Computed values

At the PBEsol level, ordered RuGa0.5Al0.5 (P4/mmm) (lattice parameters set to Co2GaAl values) shows a density of states within about 0.2 eV of the Fermi level of 0.644 states/eV per atom, a mean Fermi velocity of 5.377 10⁵ m/s, a Drude plasma energy (mean over directions) of 8.287 eV, a Drude plasma energy (in the basal plane) of 8.322 eV, a Drude plasma energy (along c) of 8.215 eV and a resistivity times mean free path, ρλ (mean over directions) of 5.383 10⁻¹⁶ Ω m².
At the TPSS level, In4TeN3 (Pm-3m) (remark: doubtful: it includes the strain energy of another functional's geometry) shows an energy of mixing from InTe and InN in the Fm-3m structure of 776.8 meV/atom.
At the vdW-DF level, InPO4 (indium phosphate) (I4_1/amd) shows a computed band gap of 2.32 eV. In experiments on InPO4 (orthorhombic, Cmcm), the band gap is 4.5 eV.
At the r2SCAN level, ZnTi4 (I4/mmm) ((100)-plane biaxial strain: +1.2%) (remark: without LO-TO splitting) shows a highest zone-center phonon frequency of 241 cm⁻¹.
At the r2SCAN level, ScNa2O6Cl (R-3) shows a formation energy of -1.16 eV per atom.
At the LDA level, Mg2CuSn (P4/mmm) shows a computed band gap of 0.00 eV.
At the SevenNet-0 (machine-learned potential) level, AlNi4PdP (P4/mmm) shows a lowest optical phonon at the zone centre (negative if imaginary) of 89.79 cm⁻¹.
At the PET-OMat-S (machine-learned potential) level, CdCu2GeS3Te (Cm) shows a shear modulus (Hill average) of 24.29 GPa, a Young's modulus (Hill average) of 64.24 GPa, a Poisson's ratio (Hill average) of 0.322, a longitudinal speed of sound in a polycrystal of 4.310 km/s, a transverse speed of sound in a polycrystal of 2.208 km/s and an elastic Debye temperature of 261.5 K.
At the r2SCAN level, VZrHfN2 (R3m) shows a density of states within about 0.2 eV of the Fermi level of 0.450 states/eV per atom, a Drude plasma energy (mean over directions) of 4.305 eV, a Drude plasma energy (in the basal plane) of 3.535 eV, a Drude plasma energy (along c) of 5.533 eV, a resistivity times mean free path, ρλ (mean over directions) of 13.28 10⁻¹⁶ Ω m² and a resistivity times mean free path, ρλ (in the basal plane) of 17.67 10⁻¹⁶ Ω m².
At the r2SCAN level, Cu2CaSi2N (I4/mmm) shows a lowest optical phonon at the zone centre (negative if imaginary) of 124.2 cm⁻¹.
According to HSE06, Al6Si5 (R-3c) ((0001)-plane biaxial strain: -1.6%) has a lattice constant a of 11.10 Å, a lattice constant c of 11.57 Å, a density of 2.439 g/cm³, a mean distance to the nearest neighbour of 2.441 Å, a shortest distance from Si to its first shell of neighbours of 2.366 Å and a longest distance from Si to its first shell of neighbours of 2.581 Å.
According to PBEsol, HfScC2 (P6_3/mmc) has a lowest optical phonon at the zone centre (negative if imaginary) of 95.18 cm⁻¹, a resistivity from phonons at 300 K (in the basal plane) of 36.02 μΩ cm, a resistivity from phonons at 300 K (along c) of 12.38 μΩ cm, an electron-phonon coupling constant λ of 0.504 and an electrons' mean free path at 300 K of 5.638 nm.
According to r2SCAN, Sb3S2 (R-3m) has a volume of 26.4 Å³ per atom.
According to OFR2, SnInPt (F-43m) (remark: doubtful) has a density of states within about 0.4 eV of the Fermi level of 0.349 states/eV per atom.
According to HSE06, chalcopyrite magnesium silicon phosphide has a computed smallest direct gap of 2.014 eV. In the lab, it shows a band gap of 2.34 eV (chalcopyrite, UV-vis-NIR transmittance).
At the PBEsol level, Ga6InAs4Sb3 (Cm) shows a volume of 25.8 Å³ per atom.